First-principles data

tetragonal MgMnSi [P4/nmm], uniaxial [001] strain of +2.4% | PET-OMat-S (machine-learned potential) | energy difference ΔE with respect to the unstrained lattice: 3.605 meV/atom | σ_uniaxial (tensile > 0): 3.071 GPa
tetragonal Y2CoNi4Si3 [P-4m2], uniaxial [100] strain of +2% | r²SCAN | magnetic moment per atom: 0.24 Bohr magnetons per atom
TaV2N3 [R32] | SCAN | mean density of states in a window of roughly ±0.2 eV centred on E_F: 0.081 states/eV per atom
tetragonal ordered Hf0.25Zr0.25Ti0.5O2 [P-42m] | mBJ | calculated energy band gap: 3.45 eV
tetragonal Sr2ZrPt3Sb4 [P-4m2], -2.4% isotropic strain within the (001) plane | TM (remark: doubtful) | energy difference ΔE with respect to the unstrained lattice: 8.751 meV/atom
orthorhombic Sc2S3 (scandium sesquisulfide) [Fddd], 0.5 GPa | r²SCAN+D3(BJ) | cell volume per atom: 20.8 Å³ per atom
hexagonal MoIr3Co2 [P-6m2], cell parameters taken from MoCu3Co2 | PBEsol+SOC | mean density of states in a window of roughly ±0.2 eV centred on E_F: 0.955 states/eV per atom | maximum local spin moment: 1.474 Bohr magnetons | maximum absolute site-resolved orbital moment m_orb: 0.079 Bohr magnetons
tetragonal ordered CaAl0.5Ga0.5N [I-4m2] | PET-MAD-S 1.6 (machine-learned potential) | VRH shear modulus G: 51.76 GPa | modulus of elasticity (Hill average): 128.1 GPa | Γ-point frequency of the computational cell's topmost phonon branch: 807.4 cm^-1 | configurational energy (P4mm ordering taken as zero): 8.436 meV/atom | ν_H: 0.237 | polycrystalline P-wave velocity: 6.498 km/s
orthorhombic Ga3BP4 [Amm2] | SCAN+rVV10 | calculated energy band gap: 1.08 eV
trigonal ordered Hf1.5Ti0.5CS [P-3m1], -1.2% isotropic strain within the (0001) plane | r²SCAN | cell volume per atom: 14.0 Å³ per atom
orthorhombic W2Mo2CrC5 [Amm2], -1.5% isotropic strain within the (001) plane | GGA-PBEsol | calculated energy band gap: 0.00 eV
LaSF [P4/nmm], +1% biaxial strain in the (001) plane | PET-MAD-S 1.6 (machine-learned potential) | cell volume per atom: 19.3 Å³ per atom; vs lab value: unstrained LaSF (P4/nmm): volume 18.96 Å³/atom (diffraction)
trigonal IrC6N6H3 [P-31m] | MGGAC | directionally averaged hole effective mass (harmonic mean): 2.665 m_0
NaCu2LaSb2 [P-3m1] | GGA-PBEsol | enthalpy of formation: -0.54 eV/atom
cubic RbPbRhF6 [F-43m] | r²SCAN | enthalpy of formation: -2.34 eV/atom
FeIn2SnO6 [R-3], spins alternating (10-11) planes | HSE | magnetic moment per atom: 0.00 Bohr magnetons per atom
rhombohedral LaAlP2O6 [R-3m], 5 GPa | mTASK (remark: doubtful) | directionally averaged hole effective mass (harmonic mean): 2.716 m_0
beta-lutetium pyrosilicate, under +2.25% shear between [001] and [010] | r²SCAN+rVV10+SOC | effective mass of electrons: 0.48 m_0
rhombohedral H6SeSBr2 [R3m], +0.5% isotropic strain within the (0001) plane | HSE06+D3 | effective mass of electrons: 0.34 m_0
triclinic C8H8OS2 [P-1] | r²SCAN+rVV10 (remark: doubtful: it includes the strain energy of another functional's geometry) | enthalpy of formation: -0.14 eV/atom
rhombohedral ordered In0.25Ga0.75N [R3m] | GGA-PBEsol | B_0: 169 GPa
L12 Pt3Sn, uniaxial [111] strain of +1% | revTPSS | mean density of states in a window of roughly ±0.2 eV centred on E_F: 0.306 states/eV per atom | mean Fermi velocity ⟨v_F⟩: 3.107 10⁵ m/s | energy difference ΔE with respect to the unstrained lattice: 1.109 meV/atom | σ_uniaxial (tensile > 0): 2.267 GPa
monoclinic Hg3BiI3 [Pm], uniaxial [010] strain of -4.5% | r²SCAN | cell volume per atom: 40.5 Å³ per atom
orthorhombic Ti3Co3RhAl [C2221] | EV93 | magnetic moment per atom: 0.36 Bohr magnetons per atom
trigonal Co2Pt7 [P-31m] | MACE-MPA-0 (machine-learned potential) | VRH shear modulus G: 79.42 GPa | modulus of elasticity (Hill average): 215.7 GPa | elastic tensor component C11: 377.0 GPa | elastic tensor component C12: 206.5 GPa | elastic tensor component C13: 182.6 GPa | elastic tensor component C33: 386.3 GPa
orthorhombic Pd6InGe [Fmmm] | GGA-PBEsol | mean density of states in a window of roughly ±0.2 eV centred on E_F: 0.471 states/eV per atom
rhombohedral CBrAs [R3m], -1% isotropic strain within the (0001) plane | r²SCAN+D3(BJ) | directionally averaged hole effective mass (harmonic mean): 1.033 m_0 | energy difference ΔE with respect to the unstrained lattice: 0.315 meV/atom | average in-plane stress (σ_xx + σ_yy)/2 (tensile > 0): -0.174 GPa
tetragonal CoPtNi2Al4 [P4mm] | PBEsol+SOC | mean density of states in a window of roughly ±0.2 eV centred on E_F: 0.430 states/eV per atom | maximum local spin moment: 0.424 Bohr magnetons | maximum absolute site-resolved orbital moment m_orb: 0.016 Bohr magnetons
orthorhombic Cd3STe2 [Imm2], cell parameters taken from Hg3STe2 | HSE | calculated energy band gap: 1.42 eV
trigonal CoAg2CuIn2 [P3m1] | MS-PBEl | mean density of states in a window of roughly ±0.2 eV centred on E_F: 0.282 states/eV per atom | spin polarisation near the Fermi level: -16.02 % | maximum local spin moment: 1.841 Bohr magnetons
tetragonal Co2TaSi2 [I4/mmm], +2.4% isotropic strain within the (100) plane | GGA-PBEsol | mean density of states in a window of roughly ±0.2 eV centred on E_F: 0.491 states/eV per atom | energy difference ΔE with respect to the unstrained lattice: 15.96 meV/atom | average in-plane stress (σ_xx + σ_yy)/2 (tensile > 0): 8.313 GPa
tetragonal AgAlGeO4 [I-4], ordering with I-4 symmetry, 33% of pairs unlike | MACE-MPA-0 (machine-learned potential) | enthalpy of formation: -1.90 eV/atom